First-principles data

With hybrid DFT (HSE06), we obtain for Ba2Cu2MnO2Se2 (space group I4/mmm, no. 139) a cell volume per atom of 19 Å3/atom.
With DFT (r2SCAN), we obtain for RbScCdBr6 (space group P312) a density ρ of 3.652 g cm⁻³, a mean nearest-neighbour distance of 2.765 Å, a cell length a of 7.050 Å, a cell parameter along the c axis of 7.628 Å and an avg. NN distance at the Cd site (6 neighbors) of 2.782 Å.
With SevenNet-0 (machine-learned potential), we obtain for AlGa3TiO8 (space group Cm, no. 8) a VRH shear modulus G of 68.54 GPa, a Hill-averaged Young's modulus of 178.4 GPa, a maximum phonon frequency at Γ (simulation cell) of 746.0 1/cm, a mixing energy relative to Ga4TiO8 and Al4TiO8 in the C2/m structure of -0.799 meV/atom, a Poisson's ratio (Voigt–Reuss–Hill average) of 0.302 and a polycrystalline P-wave velocity of 7.193 km/s.
With hybrid DFT (HSE06), we obtain for ScMnPb (space group P6_3/mmc, no. 194) (remark: doubtful) a cell volume per atom of 22 Å3/atom.
With PET-OMat-S (machine-learned potential), we obtain for HfAl2 (space group P6/mmm) a formation energy of -0.3 eV atom⁻¹.
Calculations on TiNb5In2 (space group I4/mmm) with DFT (PBEsol) yield a wavenumber of the lowest-lying optical phonon at the Brillouin zone centre (negative if imaginary) of 78.41 1/cm.
Calculations on MgSiN2 (space group R3m, no. 160) (with the lattice vectors of MgGeN2) with r2SCANh yield a computed energy gap of 2.3 eV. In the lab, unstrained MgSiN2 (wurtzite-type superstructure, orthorhombic, Pna21) shows a band gap of 5.6 eV (powder, X-ray absorption and emission spectroscopy).
Calculations on ZnPb5Se6 (space group C2/m, no. 12) with MACE-MPA-0 (machine-learned potential) yield a wavenumber of the lowest-lying optical phonon at the Brillouin zone centre (negative if imaginary) of -81.92 1/cm.
With DFT (PBEsol), we obtain for Sr2GeO4 (space group Ama2, no. 40) a cell volume per atom of 15 Å3/atom.
Calculations on W4V2CN (space group P-3m1) with DFT (PBEsol) yield a DOS near E_F (about ±0.2 eV) of 0.750 states/eV per atom.
With DFT (PBEsol), we obtain for NaSbO2 (space group C2/c, no. 15) a computed energy gap of 1.3 eV.
Calculations on CaNbO3 (space group I4/mcm, no. 140) with MACE-MPA-0 (machine-learned potential) yield a maximum phonon frequency at Γ (simulation cell) of 660.0 1/cm.
Calculations on LaLiAuAg (space group R3m, no. 160) (with the lattice vectors of LaPdAuAg) with DFT (r2SCAN) yield a mean nearest-neighbour distance of 2.795 Å and an avg. NN distance at the Li site (10 neighbors) of 2.966 Å.
With DFT (r2SCAN), we obtain for V8Au (space group I4/mmm) (+1% biaxial strain in the (001) plane) (remark: without LO-TO splitting) a maximum zone-center phonon frequency (no LO-TO splitting) of 338 1/cm.
Calculations on CsLaHgBr6 (space group P312, no. 149) (external pressure of 1 GPa) with DFT (LDA) yield an average electronic part of the relative permittivity of 3.609, a mean long-wavelength refractive index of 1.900 and a Δn (n_e − n_o) of -0.135.
With DFT (r2SCAN), we obtain for InBSb2 (space group P-4m2, no. 115) (+2% [100] uniaxial strain) a cell volume per atom of 26 Å3/atom.
With DFT (PBEsol), we obtain for RbK2ScCl6 (space group R-3, no. 148) a wavenumber of the lowest-lying optical phonon at the Brillouin zone centre (negative if imaginary) of 56.95 1/cm, an average electronic part of the relative permittivity of 2.606, a mean long-wavelength refractive index of 1.614 and a Δn (n_e − n_o) of 0.022.
With DFT (PBEsol), we obtain for KNbO3 (space group R-3, no. 148) (remark: without LO-TO splitting) a maximum zone-center phonon frequency (no LO-TO splitting) of 771 1/cm. As measured, KNbO3 (orthorhombic perovskite, Amm2) has a highest zone-centre phonon of 601 cm⁻¹ (ceramic, Raman).
With hybrid DFT (HSE06), we obtain for Sc4PAs3 (space group Cmmm, no. 65) (-1.5% [010] uniaxial strain) a cell volume per atom of 20 Å3/atom.
Calculations on TaRuRhCu (space group Pmmm, no. 47) with MACE-MPA-0 (machine-learned potential) yield a wavenumber of the lowest-lying optical phonon at the Brillouin zone centre (negative if imaginary) of 110.2 1/cm.
With DFT (PBEsol), we obtain for Sc2HfTe4 (space group Cmmm, no. 65) (remark: without LO-TO splitting) a maximum zone-center phonon frequency (no LO-TO splitting) of 242 1/cm.
With DFT (r2SCAN), we obtain for SnGe2SiO8 (space group Immm, no. 71) (remark: doubtful: two programs disagree under PBEsol) a wavenumber of the lowest-lying optical phonon at the Brillouin zone centre (negative if imaginary) of 71.07 1/cm.
Calculations on InNiSb (space group F-43m, no. 216) with vdW-DF3-opt2 yield a single-crystal elastic constant C44 of 28.23 GPa, a Poisson's ratio (Voigt–Reuss–Hill average) of 0.330, a polycrystalline P-wave velocity of 4.034 km/s, a transverse acoustic velocity v_T in polycrystalline form of 2.031 km/s and a Debye temperature Θ_D from the average sound velocity of 248.7 K.
With AM05, we obtain for Mn2InP2 (space group Cmmm, no. 65) (with the lattice vectors of Mn2InB2) a DOS near E_F (about ±0.2 eV) of 0.537 states/eV per atom.